Simulation summary

When KAgO2 (space group Pmmm) is calculated with AM05 (remark: doubtful: it includes the strain energy of another functional's geometry), the heat of formation is -0.65 eV atom⁻¹.
We ran N12 on Cs4CrGeBr12 (space group R-3m) (-3% uniaxial strain along [0001]) and found that its N(E) within ~0.4 eV of E_F is 0.839 states/eV per atom, its degree of spin polarisation around E_F is 27.35 % and its maximum atom-resolved spin moment is 2.258 μ_B.
We ran DFT-PBEsol on scandium polonide (space group P63/mmc) and found that its heat of formation is -0.72 eV atom⁻¹.
When ZnCu2Ag (space group P4/mmm) is calculated with OFR2, the N(E) within ~0.2 eV of E_F is 0.291 states/eV per atom and the avg. Fermi velocity v_F is 10.19 10⁵ m/s.
We ran r2SCAN+rVV10 on CsRbBr2Cl4 (space group R-3m) and found that its heat of formation is -1.37 eV atom⁻¹.
When Nb4CoNi3Ge4 (space group I-42m) is calculated with PET-OMat-S (machine-learned potential), the volume per atom is 14.5 Å³ per atom.
When Mn2Ni3 (space group R-3m) (-3.6% (10-10) biaxial strain) is calculated with DFT-PBEsol, the c-axis lattice parameter is 28.96 Å, the ρ is 9.592 g/cm³, the average nearest-neighbor distance is 2.347 Å, the minimum distance from Mn to its nearest neighbors is 2.338 Å, the distance from manganese to the furthest atom in its first coordination sphere is 2.478 Å and the out-of-plane strain ε_⊥ for the (10-10) orientation is 3.206 %.
When KRhSe2 (space group R-3m) is calculated with DFT (r2SCAN), the computed minimum direct energy gap is 1.225 eV.
When TlTaF6 (space group R-3m) is calculated with OFR2 (remark: doubtful: it includes the strain energy of another functional's geometry), the heat of formation is -2.87 eV atom⁻¹.
When K2Ag2TiS4 (space group P1) is calculated with DFT (r2SCAN) (remark: doubtful), the hole effective mass (harmonic mean over directions) is 1.293 m₀.
When Ir2PbB2 (space group I4/mmm) is calculated with hybrid DFT (HSE06) (remark: doubtful: it includes the strain energy of another functional's geometry), the heat of formation is -0.03 eV atom⁻¹.
We ran MACE-MPA-0 (machine-learned potential) on M-yttrium niobate and found that its heat of formation is -3.27 eV atom⁻¹.
When brannerite-type zinc metavanadate (-1.5% (010) biaxial strain) is calculated with hybrid DFT (HSE06), the computed minimum direct energy gap is 3.623 eV. Experiment gives unstrained ZnV2O6 (C2/m) a smallest direct gap of 2.6 eV (powder, diffuse reflectance).
We ran r2SCAN+rVV10 on FeZn12 (space group Im-3) and found that its magnetization M is 0.19 Bohr magnetons per atom.
We ran N12-SX on Sc2TiPd (space group P4/mmm) (on the lattice of Sc2ZrPd) (remark: doubtful) and found that its N(E) within ~0.2 eV of E_F is 0.790 states/eV per atom and its avg. Fermi velocity v_F is 4.153 10⁵ m/s.
We ran PBE0@PBE on hexagonal lithium antimonide (space group P63/mmc) (+3.6% (0001) biaxial strain) and found that its computed minimum direct energy gap is 2.990 eV. Measurements on Li3Sb (Fm-3m) find a smallest direct gap of 3.1 eV (film, optical).
We ran PET-MAD-S 1.6 (machine-learned potential) on Sr2Zn3Ga4Pb (space group P-4m2) and found that its volume per atom is 21.9 Å³ per atom.
We ran MACE-MPA-0 (machine-learned potential) on Pt2In (space group P63/mmc) (+2% (0001) biaxial strain) and found that its volume per atom is 17.7 Å³ per atom.
When MnIrCoSn (space group F-43m) is calculated with DFT (r2SCAN), the Debye temperature from elastic constants is 331.7 K.
We ran DFT-PBEsol on CsCd4Bi3 (space group P4/mmm) (+1.2% uniaxial strain along [110]) and found that its N(E) within ~0.2 eV of E_F is 0.216 states/eV per atom, its energy difference ΔE with respect to the unstrained lattice is 0.213 meV/atom and its uniaxial stress σ (positive in tension) is 0.218 GPa.
We ran DFT-PBEsol on Ga4Al2PSb5 (space group R3) (-4.5% biaxial strain parallel to (10-10), zero out-of-plane strain) and found that its energy difference ΔE with respect to the unstrained lattice is 51.26 meV/atom and its average in-plane stress (tensile positive) is -7.121 GPa.
We ran PET-OMat-S (machine-learned potential) on AlBSb2 (space group R3m) and found that its volume per atom is 24.2 Å³ per atom.
We ran LAK on C5FeO5 (space group C2/c) and found that its electron band mass is 3.59 m₀.
We ran DFT (r2SCAN) on InAlTe3 (space group Pm-3m) and found that its ρ is 5.564 g/cm³, its average nearest-neighbor distance is 2.918 Å, its unit-cell edge length a is 5.390 Å and its mean distance d_avg of the 2 nearest atoms from the Te site is 2.695 Å.
When Bi2CF2 (space group P-3m1) is calculated with DFT (r2SCAN), the lowest ω_opt(Γ) (< 0 if imaginary) is -98.85 cm^-1.
When PtN2O2 (space group R-3m) is calculated with revTPSS, the electron band mass is 2.81 m₀.
When VSb3Te8 (space group R-3m) is calculated with vdW-DF2, the heat of formation is -0.05 eV atom⁻¹.
We ran DFT (r2SCAN) on CuFeBr2I2 (space group P1) (-1% biaxial strain in the (001) plane) and found that its volume per atom is 33.3 Å³ per atom.
When ZrCdMg2 (space group P4/mmm) is calculated with BEEF-vdW, the N(E) within ~0.2 eV of E_F is 0.885 states/eV per atom, the avg. Fermi velocity v_F is 3.469 10⁵ m/s, the isotropic shear modulus μ (Hill approximation) is 27.80 GPa, the E_VRH is 72.54 GPa, the elastic stiffness coefficient c11 is 76.40 GPa and the elastic stiffness coefficient c12 is 63.52 GPa.
When NiPt3O8 (space group P-3m1) (+2.25% biaxial strain in the (0001) plane) is calculated with PBEsol+DMFT, the largest screened d-shell local moment in the paramagnetic phase is 0.405 μ_B and the max. d-shell μ_inst is 1.281 μ_B.
When SnGe3S2TeSe (space group Cm) (at a pressure of 1 GPa) is calculated with MS-PBEl (remark: doubtful: the gap is so narrow that the bands may be crossed or inverted), the computed bandgap energy is 0.05 eV.
When MnRuRhGa (space group R3m) is calculated with PBEsol+DMFT, the largest screened d-shell local moment in the paramagnetic phase is 3.355 μ_B and the max. d-shell μ_inst is 3.571 μ_B.